DFT results

We ran DFT-HSE06 on SnSi2Ge3 (space group Imm2, orthorhombic) (-1.2% biaxial strain in the (001) plane) and found that its computed smallest direct gap is 1.190 eV.
When Ta2NbC3 (space group P-6, hexagonal) is calculated with PET-OMat-S (machine-learned potential), the elastic constant C44 is 122.4 GPa, the Poisson's ratio (Hill average) is 0.293, the longitudinal speed of sound in a polycrystal is 6.110 km/s, the transverse speed of sound in a polycrystal is 3.305 km/s and the elastic Debye temperature is 475.5 K.
We ran DFT-PBE on IrPdGe2 (space group P2_1, monoclinic) and found that its mean distance from the Ir site to its 13 nearest neighbours is 2.857 Å.
When CdAl2Se2Te2 (space group C2, monoclinic) (-1.5% biaxial strain in the (001) plane) is calculated with DFT-PBEsol, the electron effective mass is 0.19 m_e.
We ran PET-OMAD-S (machine-learned potential) on YSc2N3 (space group P-3m1, trigonal) and found that its volume is 12.2 Å³/atom.
When TiCo (space group Pm-3m, cubic) is calculated with rSCAN (remark: not the ground state; doubtful: it includes the strain energy of another functional's geometry), the energy relative to the P-6m2 structure is -520.1 meV/atom.
When ordered Ge1.5Si1.5N4 (space group Pm, monoclinic) (+3% uniaxial strain along [100]) is calculated with DFT-PBE (remark: doubtful), the hole mass (harmonic mean over directions) is 1.737 m_e and the energy relative to the unstrained cell is 7.799 meV/atom.
When CoAl3 (space group P-6m2) is calculated with PET-OMat-S (machine-learned potential), the formation energy is -0.14 eV/atom. Experimentally, CoAl3 (phase not stated) has a formation enthalpy of -36.4 kcal/mol (298 K).
When ScIn2GaO6 (space group R3, rhombohedral) is calculated with DFT-PBE, the computed smallest direct gap is 2.312 eV.
When ordered Ga0.75Al0.25N (space group Amm2, orthorhombic) (-1% uniaxial strain along [010]) is calculated with HSE06@PBE, the computed smallest direct gap is 3.574 eV. Experiment gives Ga0.75Al0.25N (alloy, P63mc) a band gap of 3.95 eV (film, 106 nm, 300 K, spectroscopic ellipsometry).
We ran GW (G0W0@LDA) on 1T-SnSe2 (space group P-3m1, trigonal) and found that its computed smallest direct gap is 1.233 eV. When it is measured, the smallest direct gap is 1.62 eV (CdI2 type, single crystal, 300 K, forbidden direct transitions, optical absorption edge).
When InGaO3 (space group R32, rhombohedral) is calculated with DFT-PBE (remark: without LO-TO splitting), the highest zone-center phonon is 598 cm-1.
When Hf2InC MAX phase (space group P63/mmc) (+2.4% uniaxial strain along [1-100], other dimensions held) is calculated with DFT (LDA), the computed band gap is 0.00 eV. Experiment gives unstrained Hf2InC (211 MAX phase, P63/mmc) a band gap of 0 eV (a metal, no gap).
We ran DFT (LDA) on Y3In5N8 (space group Cmm2, orthorhombic) (+1.2% biaxial strain in the (001) plane) and found that its computed band gap is 1.02 eV.
When DyPtBi (space group F-43m, cubic) (+3.6% biaxial strain in the (001) plane) is calculated with TPSS, the density of states within about 0.2 eV of the Fermi level is 1.614 states/eV per atom, the mean Fermi velocity is 0.900 10⁵ m/s, the spin polarisation near the Fermi level is -85.73 % and the largest spin moment on one atom is 4.555 μB.
When ordered AlP0.5As0.5 (space group R3m, rhombohedral) (-3% biaxial strain in the (0001) plane) is calculated with DFT-PBE, the hole mass (harmonic mean over directions) is 0.320 m_e, the energy relative to the unstrained cell is 21.83 meV/atom and the mean in-plane stress, positive in tension is -5.466 GPa.
We ran MACE-MPA-0 (machine-learned potential) on TaMoCo6 (space group P4/mmm, tetragonal) (+4.5% biaxial strain in the (001) plane) and found that its volume is 12.4 Å³/atom.
We ran DFT-PBEsol on ordered HgS0.5Te0.5 (space group P4/mmm, tetragonal) (at 3 GPa) and found that its volume is 23.1 Å³/atom.
We ran DFT-PBE on MnMg4S5 (space group P3m1) and found that its largest spin moment on one atom is 4.169 μB and its hole mass (harmonic mean over directions) is 0.626 m_e.
When GaBNSb (space group Pmm2, orthorhombic) is calculated with vdW-DF-C09, the density of states within about 0.2 eV of the Fermi level is 0.265 states/eV per atom.
We ran HSE06+D3(BJ)-ATM on ScZnAlO4 (space group R3m, rhombohedral) (-2% biaxial strain in the (0001) plane) and found that its computed smallest direct gap is 5.098 eV.
When Ga2AlN3 (space group P6_3mc, hexagonal) is calculated with PBE0@PBE, the computed band gap is 4.51 eV. As measured, Ga2AlN3 (alloy, P63mc) has a band gap of 4.09 eV (film, photoluminescence peak).
We ran SevenNet-l3i5 (machine-learned potential) on MnSi (space group F-43m, cubic) and found that its formation energy is 0.80 eV/atom. Experiment gives MnSi (P213) a formation enthalpy of -14.48 kcal/mol (298 K).
We ran PBE+D3(BJ) on SnSeTe (space group R3m) and found that its lowest optical phonon at the zone centre (negative if imaginary) is 66.82 cm⁻¹.